DFT results

As measured, unstrained ZnO (P63mc) has a band gap of 3.2 eV (bulk). When B1 ZnO (+1% biaxial strain in (001), no Poisson relaxation) is calculated with GW (G₀W₀@PBE), the computed band gap is 1.97 eV.
When orthorhombic Ag2GaAlS4 (Aem2, No. 39) is calculated with PET-MAD-S 1.6 (machine-learned potential), the shear modulus (Hill average) is 11.05 GPa, the Young's modulus (Hill average) is 31.21 GPa, the highest zone-centre vibration of the computed cell is 468.8 cm⁻¹ and the energy relative to the I-4 order is 67.60 meV/atom.
When orthorhombic HfTi3O8 (Immm, No. 71) (+1.5% axial strain along [010] at fixed cross-section) is calculated with GGA-PBE, the hole mass (harmonic mean over directions) is 3.231 m_e, the energy relative to the unstrained cell is 3.148 meV/atom and the uniaxial stress, positive in tension is 5.886 GPa.
We ran r2SCAN+D3(BJ) on tetragonal AuSbS2 (P4mm, No. 99) and found that its density of states within about 0.2 eV of the Fermi level is 0.221 states/eV per atom and its mean Fermi velocity is 10.87 10⁵ m/s.
In the lab, Si (P63/mmc) shows a highest zone-centre phonon of 516 cm⁻¹ (4-layer polytype, powder, Raman at room temperature). We ran GGA-PBEsol on hexagonal diamond Si (P63/mmc, No. 194) (remark: without LO-TO splitting) and found that its top optical phonon is 503 cm⁻¹.
When CaCl2 (Pnnm) is measured, the volume is 28.09 Å³/atom (diffraction). When orthorhombic CaCl2 (Pnnm, No. 58) is calculated with GGA-PBEsol, the volume is 27.5 Å³ per atom.
Experiment gives MnAs (NiAs type, P63/mmc) a saturation moment per atom of 1.7 μB (extrapolated to 0 K, magnetization). When MnP-type MnAs (Pnma, No. 62) is calculated with GGA-PBEsol (remark: not the ground state), the net moment is 0.00 μB per atom.
When ThSbSe (P4/nmm) is calculated with r²SCAN, the lowest optical phonon at the zone centre (negative if imaginary) is 56.64 cm⁻¹.
When tetragonal Co4HfZrSi4 (P4/mmm, No. 123) (+3.6% axial strain along [110] at fixed cross-section) is calculated with GGA-PBEsol, the density of states within about 0.2 eV of the Fermi level is 0.625 states/eV per atom, the energy relative to the unstrained cell is 17.59 meV/atom and the uniaxial stress, positive in tension is 11.24 GPa.
When orthorhombic RuNiPd (Fmm2, No. 42) is calculated with AM05, the net moment is 0.00 μB per atom.
Measurements on BaSnO3 (Pm-3m) find a band gap of 3.17 eV (cubic perovskite, single crystal, 5 K, optical absorption). When cubic BaSnO3 is calculated with HSE06@PBE, the computed band gap is 2.00 eV.
When K2AgAlCl6 (Fm-3m) is calculated with GGA-PBE, the Poisson's ratio (Hill average) is 0.355, the longitudinal speed of sound in a polycrystal is 3.878 km/s, the transverse speed of sound in a polycrystal is 1.841 km/s and the elastic Debye temperature is 207.9 K.
We ran PET-OMat-S (machine-learned potential) on trigonal ZnCdTe2 (P3m1, No. 156) (-2.25% axial strain along [11-20] at fixed cross-section) and found that its energy relative to the unstrained cell is 3.118 meV/atom and its uniaxial stress, positive in tension is -1.377 GPa.
When In2BAs3 (P3m1) is calculated with GGA-PBE, the density of states within about 0.2 eV of the Fermi level is 0.067 states/eV per atom.
In the lab, Au3In (Pmmn) shows a volume of 17.98 Å³/atom (diffraction). We ran PET-MAD-S 1.6 (machine-learned potential) on Au3In (Pmmn) and found that its volume is 18.7 Å³ per atom.
When tetragonal HfZr3O8 (P-4m2, No. 115) (uniaxial strain ε = -1% along [110]) is calculated with GGA-PBEsol, the energy relative to the unstrained cell is 1.615 meV/atom and the uniaxial stress, positive in tension is -4.404 GPa.